First-principles data

corundum-type V2O3 / vdW-DF-cx / spin moment per V atom: 0.82 μ_B [expt.: ordered moment = 1.2 μB (for V)]
spinel CdCr2Se4 [No. 227] / optB86b-vdW / bulk modulus: 71 GPa [expt.: bulk modulus = 81 GPa (powder, 300 K, synchrotron XRD in helium)]
delafossite AgInO2, geometry optimized with r2SCAN / G₀W₀@HSE06 / calculated band-gap energy: 2.29 eV [expt.: band gap = 2.05 eV (3-layer polytype, powder, diffuse reflectance)]
RbBi2 [No. 227] / vdW-DF3-opt2 / v_L: 2.46 km s⁻¹ / transverse elastic wave velocity: 1.17 km s⁻¹ / θ_D: 118 K [expt.: Debye temperature = 127 K (single crystal, calorimetric, low-temperature specific heat)]